Computed values

Task: estimate the RPBE result for the (110) face of ScNi2In (Fm-3m, #225).
Answer: C adsorption energy (RPBE) 1.68 eV

Task: estimate the r²SCAN result for Ba2H2Te (I4/mmm, #139).
Answer: net magnetization 0.0 μB/atom

Task: estimate the the study of a defect (r2SCAN, against HSE06's band edges) result for a H interstitial (H_i) in defect chalcopyrite cadmium thiogallate (I-4, #82).
Answer: E_form (mid-gap Fermi level, growth conditions favoring the defect) 1.03 eV

Task: estimate the r²SCAN result for La2Al4H (P-4m2).
Answer: ρ_calc 4.40 g cm⁻³, E_coh per atom 4.02 eV atom⁻¹ and D(E_F) 0.25 per eV per atom

Q: What does RPBE give for the (210) face of YbPdSb (Pnma, #62)?
A: The DFT-RPBE energy of side-by-side CH4 dissociation products is 1.38 eV.

Task: estimate the LDA (rigid bands) result for H|Ge4|H with 4.5×10¹² electrons per cm².
Answer: Stark shift of the band gap -25 meV, gate voltage 0.727 V and capacitance-equivalent thickness (CET) 2.31 nm

Q: What does r²SCAN give for Ho2MgNi2 (P4/mbm)?
A: The ρ_calc is 8.00 g cm⁻³, the energy relative to competing phases is 8 meV per atom and the D(E_F) is 0.71 per eV per atom.

Q: What does r2SCAN+rVV10 give for TlMgCl3 (Pnma)?
A: The ρ_calc is 4.59 g cm⁻³, the energy relative to competing phases is -19 meV per atom and the E_coh per atom is 3.47 eV atom⁻¹.

Q: What does r²SCAN give for KGaF4 (potassium tetrafluorogallate) (P4/mmm, #123)?
A: The formation energy per atom is -3.0 eV atom⁻¹.

Q: What does r²SCAN give for cubic perovskite BaFeO3?
A: The formation energy per atom is -2.2 eV atom⁻¹.

Q: What does r²SCAN give for cotunnite-type CaH2 (Pnma)?
A: The atomic volume is 12 Å3/atom.
In experiments on it, the volume is 11.98 Å³/atom (diffraction).

Task: estimate the r²SCAN result for TlCdF3 (thallium cadmium fluoride) (Pm-3m, #221).
Answer: net magnetization 0.0 μB/atom